Simulation summary

Task: estimate the optB88-vdW result for ordered SrHf<sub>0.5</sub>Ti<sub>0.5</sub>O<sub>3</sub> in P4/mmm, No. 123 (P = 12 GPa).
Answer: mean electron effective mass 0.63 m_e

Q: What does DFT (PBEsol) give for RbYOS in Pmm2, No. 25?
A: The lattice constant a is 3.726 Å, the lattice constant b is 4.335 Å, the lattice constant c is 6.845 Å, the density is 3.341 g/cm³ and the mean distance to the nearest neighbour is 2.432 Å.

Q: What does MACE-MPA-0 (machine-learned potential) give for Sc2PbSnO6 in R-3?
A: The volume is 14.6 Å³/atom.

Q: What does DFT (r2SCAN) give for Cu3Fe2CoO6 in C2/m?
A: The largest spin moment on one atom is 4.010 μB.

Task: estimate the PET-MAD-S 1.6 (machine-learned potential) result for Li2SrNb2O7 in Cmcm.
Answer: volume 11.7 Å³/atom
Experimentally, it has a volume of 11.74 Å³/atom (diffraction).

Task: estimate the DFT (PBE) result for Si<sub>2</sub>CGe in P-4m2, No. 115.
Answer: formation energy 0.32 eV/atom

Task: estimate the PBE+D3(BJ) result for NbWSe<sub>2</sub>Te<sub>2</sub> in P3m1, No. 156 (biaxially strained by -3% in the (0001) plane).
Answer: volume 21.5 Å³/atom

Q: What does DFT (PBEsol) give for CuIn<sub>4</sub> in C2/m, No. 12 (P = 3 GPa)?
A: The volume is 21.2 Å³/atom.

Task: estimate the MEAM (force field) result for hcp Co in P6<sub>3</sub>/mmc, No. 194.
Answer: shear modulus (Hill average) 84.38 GPa, Young's modulus (Hill average) 221.3 GPa, elastic constant C11 323.0 GPa, elastic constant C12 140.4 GPa, elastic constant C13 122.8 GPa and elastic constant C33 339.3 GPa
In the lab, Co (P63/mmc) shows a shear modulus of 76.532 GPa, a Young's modulus of 209 GPa (hexagonal), a C11 of 307 GPa (hexagonal, single crystal, 298 K, adiabatic), a C12 of 165 GPa (single crystal, 300 K), a C13 of 103 GPa (hcp) and a C33 of 358 GPa (hcp, single crystal).

Task: estimate the DFT (PBEsol) result for Ni<sub>7</sub>Si<sub>4</sub> in P-6m2, No. 187 (+1% biaxial (0001) strain at constant perpendicular cell length).
Answer: density of states within about 0.4 eV of the Fermi level 0.493 states/eV per atom, energy relative to the unstrained cell 3.490 meV/atom and mean in-plane stress, positive in tension 5.193 GPa

Task: estimate the DFT (PBEsol) result for NaTaO3 in R3c.
Answer: highest zone-centre vibration of the computed cell 942.5 cm⁻¹

Q: What does HSEsol give for a free-standing 2D crystal of ScTeCl (uniaxial strain of +2% parallel to the shortest primitive vector, no Poisson relaxation)?
A: The theoretical band gap is 2.93 eV.

Q: What does PET-OMat-S (machine-learned potential) give for Hg<sub>3</sub>Sb in Pmmm, No. 47?
A: The volume is 28.4 Å³/atom.

Task: estimate the PBE+D3(BJ) result for high quartz (SiO<sub>2</sub>) (biaxially strained by -3% in the (0001) plane).
Answer: energy relative to the unstrained cell 9.342 meV/atom and mean in-plane stress, positive in tension -3.621 GPa

Q: What does DFT (r2SCAN) give for LaAlTa<sub>2</sub>S<sub>8</sub> in Cm, No. 8 (biaxially strained by -3% in the (001) plane) (remark: doubtful: it includes the strain energy of another functional's geometry)?
A: The energy relative to the unstrained cell is 9.497 meV/atom.

Task: estimate the DFT (r2SCAN) result for NbHfSr2O6 in P4/mmm.
Answer: formation energy -3.33 eV/atom